Computed values

[r2SCAN meta-GGA] LiBaSeH in P4/nmm: volumetric mass density = 3.976 g/cc, average nearest-neighbor distance = 2.596 angstrom, unit cell dimension a = 4.511 angstrom, cell parameter along the c axis = 9.203 angstrom, d_avg (Se site to first-shell neighbours) = 2.494 angstrom
[r2SCAN+rVV10] Sn2CuO2Cl2 in C2/m, monoclinic: volumetric mass density = 5.123 g/cc, average nearest-neighbor distance = 2.179 angstrom, unit cell dimension a = 11.39 angstrom, unit cell dimension b = 3.584 angstrom, cell parameter along the c axis = 7.693 angstrom, ∠(a, c) of the conventional cell = 123.5 °
[r2SCAN meta-GGA] LaCdGa2Al in I-4m2, tetragonal: volumetric mass density = 6.493 g/cc, average nearest-neighbor distance = 2.726 angstrom, unit cell dimension a = 4.389 angstrom, cell parameter along the c axis = 11.09 angstrom, average of the 4 shortest interatomic distances from the Cd site = 2.681 angstrom
[r2SCAN meta-GGA] HgSiN2 in I-42d, tetragonal: volumetric mass density = 8.718 g/cc, average nearest-neighbor distance = 1.896 angstrom, unit cell dimension a = 4.854 angstrom, cell parameter along the c axis = 8.301 angstrom, average of the 4 shortest interatomic distances from the Hg site = 2.347 angstrom
[r2SCAN meta-GGA] VTa2W3 in P4/mmm, tetragonal: volumetric mass density = 16.63 g/cc, average nearest-neighbor distance = 2.735 angstrom, unit cell dimension a = 3.179 angstrom, cell parameter along the c axis = 9.524 angstrom, average of the 8 shortest interatomic distances from the V site = 2.698 angstrom
[r2SCAN meta-GGA] ZrTaRu2 in Fm-3m: volumetric mass density = 12.00 g/cc, average nearest-neighbor distance = 2.773 angstrom, unit cell dimension a = 6.404 angstrom, average of the 8 shortest interatomic distances from the Ta site = 2.773 angstrom
[r2SCAN meta-GGA] NiCu2Zn in P4/mmm, tetragonal: volumetric mass density = 9.064 g/cc, average nearest-neighbor distance = 2.507 angstrom, unit cell dimension a = 3.545 angstrom, cell parameter along the c axis = 3.662 angstrom, average of the 12 shortest interatomic distances from the Zn site = 2.534 angstrom [experimental value: a = 3.635, c = 3.635 Å (diffraction)]
[r2SCAN meta-GGA] Hf3MoZr2C2N4 in Amm2, orthorhombic: volumetric mass density = 10.41 g/cc, average nearest-neighbor distance = 2.235 angstrom, unit cell dimension a = 4.560 angstrom, unit cell dimension b = 4.558 angstrom, cell parameter along the c axis = 13.72 angstrom, average nearest-neighbor distance around Hf (CN = 6) = 2.269 angstrom